As measured, Mg0.5Zn0.5O (alloy) has a band gap of 4.5 eV (film). PBEsol gives P replacing O (P_O) (next to 3 Mg and 3 Zn) in ordered Mg0.5Zn0.5O (space group No. 12) (1 in every 16 substituted) a calculated width of the largest electronic gap close to EF of 1.477 eV and a calculated highest occupied to lowest unoccupied eigenvalue gap of 0.000 eV.
HSE06 gives Hg2MgSTe2(100) (space group No. 44) (thickness t = 8.9 Å) an electron affinity (EA) of 4.4 eV.
r2SCAN predicts that a (100)-oriented slab of SnBi (thickness ~9 Å, Ge replacing the outermost Sn atoms) has a work function φ of 4.3 eV.
PBEsol gives O replacing C (O_C) in Ti4CN3 (space group No. 166) (1 in every 4 substituted) a density of states within about 0.4 eV of the Fermi energy of 0.381 states/eV per atom.
vdW-DF gives ordered GaP0.5Sb0.5(11-20) (space group No. 160) (thickness t = 6.2 Å) (remark: doubtful: it includes the strain energy of another functional's geometry) a surface energy γ of 0.5 J m-2.
HSE03 predicts that the (11-20) surface of In3As2Sb (space group P3m1) (6.6 Å film) has an IP of 5.1 eV.
PET-OMat-S (machine-learned potential) gives the (10-10) surface of delta′-NbN (space group P63/mmc) (5.1 Å film) a surface energy γ of 1.6 J m-2.
PBEsol gives a neutral Ga vacancy (site 1 of 2) in InGaAlN3 (space group P3m1) (36-atom cell) (remark: doubtful: the moment doesn't fit the electron count, so bands are partly filled on this k-mesh) a calculated width of the largest electronic gap close to EF of 0.553 eV and a calculated highest occupied to lowest unoccupied eigenvalue gap of 0.000 eV.
Experimentally, bulk HfO2 (monoclinic, P21/c) has a smallest direct gap of 5.61 eV (powder, 300 K, diffuse reflectance). revPBE predicts that the (100) surface of HfO2 (space group P42/nmc) (3.6 Å film) has a calculated minimum direct band gap of 4.058 eV.
LDA predicts that FeNi3B2(110) (space group No. 42) (thickness t = 3.6 Å) (remark: not the ground state) has a work function φ of 4.8 eV.
HSEsol gives the (11-20) surface of Al4PAs2Sb (space group R3m) (8.1 Å film) an electron affinity (EA) of 4.1 eV.
r²SCAN+D3(BJ)-ATM predicts that Cl replacing O (Cl_O) (4-fold site) in Na4SeSO8 (space group No. 22) (1 in every 16 substituted) has a calculated width of the largest electronic gap close to EF of 3.050 eV and a calculated highest occupied to lowest unoccupied eigenvalue gap of 0.997 eV.
PET-OMat-S (machine-learned potential) predicts that pyrite-type NiAs2 (space group No. 205) has an incompressibility of 117 GPa.
PET-MAD-S 1.6 (machine-learned potential) predicts that ordered ZrMo0.5W1.5N3 (space group No. 8) has a formation enthalpy of -0.8 eV/atom.
LDA predicts that Cl replacing S (Cl_S) in ordered CdS0.5Se0.5 (space group No. 129) (1 in every 8 substituted) has a density of states within about 0.4 eV of the Fermi energy of 0.077 states/eV per atom.
PBE gives TiB(001) (space group No. 62) (thickness t = 4.6 Å) a ⟨dNN⟩ of 1.970 Å, a z_max − z_min of the slab's atomic positions of 3.337 Å and a minimum interatomic distance of 1.752 Å.
Experiment gives SnS2 (P-3m1) a band gap of 2.1 eV (n-type). PBE0@PBE gives SnS2(001) (space group No. 227) (thickness t = 10.6 Å) a calculated band-gap energy of 2.5 eV.
LDA predicts that Zr5Al2C3 (space group No. 166) (remark: doubtful: it includes the strain energy of another functional's geometry) has a formation enthalpy of -0.8 eV/atom.
PBE gives Cs2PbCdCl6 (space group P4/mmm) a calculated band-gap energy of 1.2 eV.
Experimentally, bulk PtTe (R-3m) has a band gap of 0 eV (a metal, no gap). PBE gives a two-dimensional crystal of PtTe (space group No. 166) (3 layers thick) a calculated band-gap energy of 0.0 eV.
PBE gives a neutral Ru vacancy (V_Ru) (10-fold site) in Ru3Ga4 (space group No. 2) (35-atom host supercell) a density of states within about 0.4 eV of the Fermi energy of 0.687 states/eV per atom.
AM05 predicts that Ti4PdPt3Sn3Si (space group No. 160) has an average electron effective mass of 1.40 m₀.
r²SCAN+rVV10 predicts that the (10-10) surface of C14 TaCo2 (space group P63/mmc) (8.3 Å film) (remark: doubtful) has a work function φ of 4.4 eV.
PBEsol predicts that the (010) surface of HfTiSi2 (space group Pmc21) (15.4 Å film) has a work function φ of 4.0 eV.
HSE06@PBE predicts that a sheet of AuHO2 (space group Pmn21) (2 layers) has an IP of 7.8 eV.
PBE predicts that Cd substituting for Al in θ-Al2Cu (space group I4/mcm) (1 in 16) has a lattice parameter along the a axis of 6.108 Å, a c-axis lattice parameter of 4.903 Å, a ⟨dNN⟩ (dopant site, 15-fold coordination) of 3.008 Å and an atomic volume change ΔΩ/Ω0 of 1.711 %.
PET-MAD-S 1.6 (machine-learned potential) predicts that clinoenstatite-type MgGeO3(001) (thickness t = 10.2 Å) has a surface energy γ of 1.3 J m-2.
PBEsol gives a sheet of RhAsI (space group P3m1) (2 layers) a density of states within about 0.2 eV of the Fermi energy of 0.597 states/eV per atom.
PET-MAD-S 1.6 (machine-learned potential) predicts that neutral antisite Mo on the S sublattice (Mo_S) (2-fold site) in MoS3 (space group No. 74) (supercell of 32 atoms, under molybdenum-rich conditions) has a ΔEf of 2.4 eV.
PBEsol+D3 predicts that ordered SbSBr0.5I0.5 (space group No. 31) (remark: doubtful) has a directionally averaged hole effective mass (harmonic mean) of 1.516 m₀.
PBEsol predicts that Cu3Sn(0001) (space group No. 194) (thickness t = 4.3 Å) has a work function φ of 4.5 eV.
HSE06 gives Al2CS(11-20) (space group No. 160) (thickness t = 3.4 Å) an IP of 5.3 eV.